{"formula": "Cd2VO3(PO4)", "sg": "P21/m", "xc": "r2SCAN+U", "Young's modulus [GPa]": 98}
{"formula": "spinel magnesium indium selenide", "xc": "G0W0@r2SCAN", "least direct gap by G0W0 from r2SCAN [eV]": 2.08, "excess of the least direct gap over the band gap by G0W0 from r2SCAN [eV]": 0.00}
{"formula": "Mg₄Pt₂As", "sg": "P4/mmm, tetragonal", "case": "without spin polarization", "xc": "r2SCAN", "formation energy [eV per atom]": -0.75}
{"formula": "LaMnNi₃Cu", "sg": "P6₃/mmc, hexagonal", "xc": "r2SCAN", "volume [Å³ per atom]": 15.0}
{"formula": "bismuth telluroiodide", "sg": "P3m1, trigonal", "case": "gap: HSE06, wavelength: 589, thickness: 500", "xc": "an independent-particle absorption spectrum (r2SCAN+D4, shifted to HSE06's gap)", "calculated height of the onset of absorption above the band gap [eV]": 0.08, "spread of the onset of absorption between polarisations [eV]": 0.04, "absorption coefficient at 589 nm [per μm]": 7.12, "limiting solar efficiency of a film 500 nm thick [%]": 25.3}
{"formula": "Sc₂MnRh₅B₂", "sg": "P4/mbm, tetragonal", "measured": "volume 13.43 Å³/atom (diffraction)", "xc": "r2SCAN", "volume [Å³ per atom]": 13.3}
{"formula": "YMn2GeSi", "sg": "I4mm", "xc": "r2SCAN", "largest atomic moment [μB]": 3.36, "magnetisation [T]": 0.00, "size of the spin polarisation at Fermi level [%]": 0.0, "lead of parallel spins over the best other order [meV per magnetic atom]": -44}
{"formula": "Ni₂Se₃S", "sg": "R3̄, rhombohedral", "xc": "r2SCAN+rVV10", "formation energy [eV per atom]": -0.35}
{"formula": "Li₂BeP₄O₁₂", "sg": "C222₁, orthorhombic", "xc": "HSE06", "volume [Å³ per atom]": 13.3}
{"formula": "GaRuO₄", "sg": "I4₁md, tetragonal", "xc": "HSE06", "calculated band gap [eV]": 1.48}
{"formula": "lithium ozonide", "sg": "Fdd2, orthorhombic", "xc": "r2SCAN", "largest atomic moment [μB]": 0.31, "magnetisation [T]": 0.28, "lead of parallel spins over the best other order [meV per magnetic atom]": 5.3}
{"formula": "TlMnTe₂", "sg": "R3m, rhombohedral", "xc": "r2SCAN", "magnetic moment [μB per atom]": 1.01}
{"formula": "Cs2ZnSiS4", "sg": "C2", "xc": "PBEsol", "rise of pressure for each kelvin at fixed volume and 300 K by PBEsol [MPa/K]": 1.72}
{"formula": "Sr2TiRuO6", "sg": "P4/mbm", "xc": "r2SCAN", "volume [Å³ per atom]": 12.0}
{"formula": "SrMgF4", "sg": "Cmc21", "xc": "HSE06", "calculated band gap [eV]": 9.12}
{"formula": "lithium tetrafluoroaluminate", "sg": "P2₁/c, monoclinic", "xc": "r2SCAN", "magnetic moment [μB per atom]": 0.00}
{"formula": "Ba₂FeOsO₆", "sg": "C2/m, monoclinic", "xc": "r2SCAN+U", "magnetic moment [μB per atom]": 0.00}
{"formula": "Ag₃PS₃", "sg": "R3m, rhombohedral", "xc": "r2SCAN+D4", "volume [Å³ per atom]": 20.3}
{"formula": "L12 NbRh₃", "xc": "r2SCAN", "magnetic moment [μB per atom]": 0.00}
{"formula": "silver bismuth sulfide", "sg": "Pnnm, orthorhombic", "measured": "AgBiS2 (cubic distorted rocksalt, Fm-3m): optical gap 0.9 eV (bulk)", "xc": "r2SCAN+D4", "calculated band gap [eV]": 0.39}
{"formula": "LaHfSbO₆", "sg": "P6₃22, hexagonal", "xc": "r2SCAN", "formation energy [eV per atom]": -2.94}
{"formula": "CsCuFeF₆", "sg": "C2/c, monoclinic", "xc": "a test of r2SCAN+U's magnetic order (no splitting calculated)", "mean altermagnetic splitting in HSE06 [eV]": 0.000}
{"formula": "CsFeF5", "sg": "P4/m", "xc": "r2SCAN linear response", "Curie-Weiss temperature by linear response [K]": -307}
{"formula": "vanadium oxydichloride", "sg": "Imm2, orthorhombic", "measured": "VOCl2 (Immm): density 2.88 g/cm³ (293 K, pycnometry)", "xc": "r2SCAN", "density [g/cm³]": 2.91, "energy above competing phases [meV/atom]": -41, "cohesive energy [eV/atom]": 4.46}